Computed values

Task: estimate the PET-OMat-S (machine-learned potential) result for U2Co2Ga [P4/mbm].
Answer: V/N 17 A^3/atom

Q: What does GGA-PBEsol give for FeRhPt [P4/nmm]?
A: The crystal density is 14.67 g/cm3, the average nearest-neighbor distance is 2.591 Å, the unit-cell edge length a is 2.688 Å, the lattice parameter c is 11.09 Å and the Pt-site bond length averaged over the 12 nearest neighbours is 2.716 Å.

Q: What does GGA-PBEsol give for Co2AlSn2 [P-3m1] (+2% biaxial strain in the (10-10) plane)?
A: The mean density of states in a window of roughly ±0.2 eV centred on EF is 0.364 states/eV per atom, the strain-induced change in total energy is 9.419 meV atom⁻¹ and the average in-plane stress (tensile positive) is 4.703 GPa.

Q: What does PET-OMat-S (machine-learned potential) give for Mg2RhAl [P63/mmc] (remark: without LO-TO splitting)?
A: The highest Γ-point phonon frequency is 337 cm^-1.

Task: estimate the HSE result for ZnTe [P6422] (at 8 GPa).
Answer: calculated VBM–CBM gap 1.6 eV
As measured, ZnTe (F-43m) at ambient pressure has a band gap of 2.26 eV.

Q: What does WC give for Pb2Hg3S2Te3 [Imm2] (at 6 GPa)?
A: The mean density of states in a window of roughly ±0.2 eV centred on EF is 0.249 states/eV per atom.

Task: estimate the r²SCAN result for Au8Ag [I4/mmm] (+1% uniaxial strain along [110]) (remark: doubtful).
Answer: mean density of states in a window of roughly ±0.2 eV centred on EF 0.239 states/eV per atom

Task: estimate the QSGW result for Ba2MoO5 [I4mm].
Answer: calculated VBM–CBM gap 6.2 eV

Q: What does r²SCAN give for Sc4SnAsTe2 [P2/m]?
A: The Debye temperature from elastic wave velocities is 325.9 K.

Task: estimate the r²SCAN result for AgCu2Al4 [R-3m] (at 6 GPa).
Answer: mean density of states in a window of roughly ±0.2 eV centred on EF 0.257 states/eV per atom

Q: What does HSE give for MoCo4Al5 [P4/mmm]?
A: The elastic stiffness coefficient c44 is 153.2 GPa, the Poisson's ratio (Hill) is 0.241, the polycrystalline longitudinal elastic wave velocity vl is 7.512 km s⁻¹, the polycrystalline transverse sound velocity is 4.391 km s⁻¹ and the Debye temperature from elastic wave velocities is 635.8 K.

Q: What does Stillinger-Weber (force field) give for ordered HgS0.25Se0.25Te0.5 [I-4] (+0.8% biaxial strain in the (100) plane)?
A: The V/N is 30 A^3/atom.

Task: estimate the GGA-PBEsol result for Mn5Pt4Au [P4/mmm] (remark: not the ground state).
Answer: Debye temperature from elastic wave velocities 291.6 K

Task: estimate the rSCAN result for vanadium disulfide (VS2) [P42/mnm] (+3.38% shear strain between [001] and [110]).
Answer: mean density of states in a window of roughly ±0.2 eV centred on EF 0.831 states/eV per atom

Q: What does MACE-MPA-0 (machine-learned potential) give for Ba5As2OTe [P4/mmm]?
A: The Voigt–Reuss–Hill shear modulus is 19.09 GPa, the E_Hill is 48.50 GPa, the elastic stiffness coefficient c11 is 73.92 GPa, the elastic stiffness coefficient c12 is 16.62 GPa, the elastic stiffness coefficient c13 is 17.53 GPa and the elastic stiffness coefficient c33 is 66.35 GPa.

Task: estimate the SevenNet-0 (machine-learned potential) result for Sc2IrCoGa4 [Amm2].
Answer: V/N 16 A^3/atom